| Compound | Symmetry | Case | Functional | Remark | Result | measured |
|---|---|---|---|---|---|---|
| IrNiGe2 | Pmn21 | +1% biaxial strain in the (001) plane | PBE | doubtful | density of states within about 0.2 eV of the Fermi level 0.205 states/eV per atom | - |
| ordered Mg₀.₅Cd₀.₅CoO₂ | Pm | - | PBE | doubtful | density of states within about 0.2 eV of the Fermi level 0.205 states/eV per atom; spin polarisation near the Fermi level -88.23 % | - |
| MgSnSe₂ | P6̄m2 | - | rVV10 | doubtful | density of states within about 0.2 eV of the Fermi level 0.229 states/eV per atom | - |
| ScHf5 | P-62m | at 1 GPa | r2SCAN | - | density of states within about 0.2 eV of the Fermi level 0.610 states/eV per atom | - |
| LiCaMg2 | P4/mmm | +3.6% biaxial strain in the (001) plane | PBE | - | density of states within about 0.2 eV of the Fermi level 0.588 states/eV per atom; mean in-plane stress, positive in tension 1.278 GPa | - |
| CoPtO₂ delafossite | - | - | PBEsol | - | density of states within about 0.2 eV of the Fermi level 0.163 states/eV per atom | - |
| Al3In | I4/mmm | +2% biaxial strain in the (001) plane, other dimensions held | LDA | - | density of states within about 0.2 eV of the Fermi level 0.444 states/eV per atom; mean Fermi velocity 13.79 10⁵ m/s; energy relative to the unstrained cell 5.993 meV/atom; mean in-plane stress, positive in tension 2.463 GPa | - |
| B2 AgLa | - | - | revPBE+D3(BJ) | - | density of states within about 0.2 eV of the Fermi level 1.048 states/eV per atom; mean Fermi velocity 4.761 10⁵ m/s; shear modulus (Hill average) 11.77 GPa; Young's modulus (Hill average) 32.98 GPa; elastic constant C11 59.13 GPa; elastic constant C12 53.87 GPa | C11 = 60.3 GPa (270 K, elastic constant measurement), C12 = 43.2 GPa (270 K, elastic constant measurement) |
| AlTi | P4/nmm | +3% uniaxial strain along [110] | RPBE | - | density of states within about 0.2 eV of the Fermi level 1.006 states/eV per atom; uniaxial stress, positive in tension 1.695 GPa | - |
| SnHfSe₂Te₂ | - | freestanding sheet, +4.8% biaxial strain in its plane | r2SCAN | doubtful | density of states within about 0.2 eV of the Fermi level 0.223 states/eV per atom | - |
| Zn₂CuAg | P4/mmm | - | PBE+D3 | - | density of states within about 0.2 eV of the Fermi level 0.253 states/eV per atom; mean Fermi velocity 12.12 10⁵ m/s | - |
| ordered Sn₀.₅Ge₀.₅N | I4̄2d | at 16 GPa | LDA | - | density of states within about 0.2 eV of the Fermi level 0.026 states/eV per atom | - |
| ordered Ta₀.₅Nb₀.₅Si₀.₇₅Ge₀.₂₅ | Pm | +0.75% biaxial strain in the (001) plane | TPSS | - | density of states within about 0.2 eV of the Fermi level 0.410 states/eV per atom | - |
| Al₂Co | P3̄m1 | at 4 GPa | optB88-vdW | - | density of states within about 0.2 eV of the Fermi level 0.613 states/eV per atom; mean Fermi velocity 4.490 10⁵ m/s; spin polarisation near the Fermi level 0.35 %; largest spin moment on one atom 0.361 μB | - |
| SnGeSe4 | P-3m1 | -1% biaxial strain in the (0001) plane | LDA | - | density of states within about 0.2 eV of the Fermi level 0.172 states/eV per atom | - |
| SnZrSe₂Te₂ | - | freestanding sheet | r2SCAN | - | density of states within about 0.2 eV of the Fermi level 0.237 states/eV per atom | - |
| B2 ZnAu | - | -2.4% biaxial strain in the (001) plane | PBEsol | - | density of states within about 0.2 eV of the Fermi level 0.233 states/eV per atom; mean Fermi velocity 15.20 10⁵ m/s; mean in-plane stress, positive in tension -0.860 GPa | - |
| Pt₃IrSi₄ | Pm | - | PBE+SOC | - | density of states within about 0.2 eV of the Fermi level 0.236 states/eV per atom | - |
| hexagonal HfB₂ | - | +3% uniaxial strain along [0001] | PBE | - | density of states within about 0.2 eV of the Fermi level 0.096 states/eV per atom; energy relative to the unstrained cell 10.50 meV/atom; uniaxial stress, positive in tension 11.45 GPa | - |
| Ta₂F | Fmmm | - | RPBE | - | density of states within about 0.2 eV of the Fermi level 0.591 states/eV per atom; mean Fermi velocity 5.080 10⁵ m/s | - |
| HfZrN | Pmn2₁ | - | RPBE | - | density of states within about 0.2 eV of the Fermi level 0.449 states/eV per atom | - |
| Al₈YRb | C2/m | - | rev-vdW-DF2 | doubtful | density of states within about 0.2 eV of the Fermi level 0.264 states/eV per atom | - |
| In₃Cd₂RhCe | P4̄m2 | - | PBEsol | - | density of states within about 0.2 eV of the Fermi level 1.201 states/eV per atom; spin polarisation near the Fermi level 56.57 %; largest spin moment on one atom 0.609 μB | - |
| AlCu₆Ir | R3̄m | -3% biaxial strain in the (0001) plane | LAK | - | density of states within about 0.2 eV of the Fermi level 0.472 states/eV per atom | - |